First-principles data

Ga2AlP2As (space group P3m1, No. 156) by r2SCAN -> reciprocal of the direction-averaged inverse hole effective mass 0.218 mₑ
rhombohedral Bi2Se3 (space group R-3m), sheet, 2 layers by PBEsol+D3 -> reciprocal of the direction-averaged inverse hole effective mass 0.402 mₑ
GaBP2 (space group P3m1, No. 156) by PBEsol (remark: doubtful: the gap is so narrow that the bands may be inverted) -> reciprocal of the direction-averaged inverse hole effective mass 0.320 mₑ
In4Ga2Se3S3 (space group Cm) by LDA -> reciprocal of the direction-averaged inverse hole effective mass 0.346 mₑ
tetradymite-type Bi2Se2Te by r²SCAN+rVV10 -> reciprocal of the direction-averaged inverse hole effective mass 0.148 mₑ
In3GaSe3S (space group Cm, No. 8), nanosheet, 1 layer by LDA (remark: doubtful) -> reciprocal of the direction-averaged inverse hole effective mass 5.421 mₑ
orthorhombic GeS (space group Pnma) by rev-vdW-DF2 -> reciprocal of the direction-averaged inverse hole effective mass 0.444 mₑ; vs expt.: hole mass = 2.44 m_e (orthorhombic layered, along c, 77 K, ARPES)
KNaTa2O6 (space group R3, No. 146) by rSCAN -> reciprocal of the direction-averaged inverse hole effective mass 4.141 mₑ
CsRbAgSbCl6 (space group F-43m, No. 216) by PBEsol -> reciprocal of the direction-averaged inverse hole effective mass 0.359 mₑ, G_Hill 10.28 GPa, Hill Young's modulus E_H 27.77 GPa, largest normal-mode wavenumber at the simulation cell's Brillouin-zone center 273.2 1/cm, Poisson's ratio (Voigt–Reuss–Hill average) 0.351, longitudinal sound velocity v_l (polycrystalline) 3.453 km/s
W2MoS4Se2, nanosheet by r2SCAN -> reciprocal of the direction-averaged inverse hole effective mass 0.459 mₑ
Sb4S3Se3 (space group P2/m, No. 10), nanosheet, 1 layer by PBE+D3(BJ) (remark: doubtful) -> reciprocal of the direction-averaged inverse hole effective mass 0.920 mₑ
MgCdI4 (space group P21/m, No. 11) by PBE+D3(BJ) (remark: doubtful) -> reciprocal of the direction-averaged inverse hole effective mass 1.465 mₑ
Na4B2O5 (space group C2/c) by PBE (remark: doubtful) -> reciprocal of the direction-averaged inverse hole effective mass 7.477 mₑ
GeSb2Se4 (space group R3m) by r²SCAN+rVV10 -> reciprocal of the direction-averaged inverse hole effective mass 0.164 mₑ
Zn2HfO4 (space group Fd-3m, No. 227) by PBEsol (remark: doubtful) -> reciprocal of the direction-averaged inverse hole effective mass 1.654 mₑ
WMoS2Se2 (space group Cm), sheet, 2 layers by PBE+D3(BJ) -> reciprocal of the direction-averaged inverse hole effective mass 1.212 mₑ
AlIn2GaO6 (space group R3, No. 146) by PBE (remark: doubtful) -> reciprocal of the direction-averaged inverse hole effective mass 1.654 mₑ
SnSi2N4 (space group Pm, No. 6) by r2SCAN (remark: doubtful) -> reciprocal of the direction-averaged inverse hole effective mass 4.709 mₑ
Sc3AlGa4S12 (space group R3, No. 146) by PBE -> reciprocal of the direction-averaged inverse hole effective mass 0.618 mₑ, enthalpy of mixing ΔH_mix from the R3c end members ScGaS3 and AlGaS3 5.544 meV per atom
Ba2SrPbTi4O12 (space group Cm, No. 8) by PBE (remark: doubtful) -> reciprocal of the direction-averaged inverse hole effective mass 1.407 mₑ
K3Mg2CdF9 (space group P-3m1, No. 164) by r2SCAN (remark: doubtful) -> reciprocal of the direction-averaged inverse hole effective mass 2.526 mₑ
Sn3SiS4Se4, sheet by LDA -> reciprocal of the direction-averaged inverse hole effective mass 0.456 mₑ
PAsO4 (space group Pnma, No. 62) by GLLB-SC -> reciprocal of the direction-averaged inverse hole effective mass 2.378 mₑ
InGaSe2 (space group Cm, No. 8), nanosheet, 2 layers by GLLB-SC -> reciprocal of the direction-averaged inverse hole effective mass 3.045 mₑ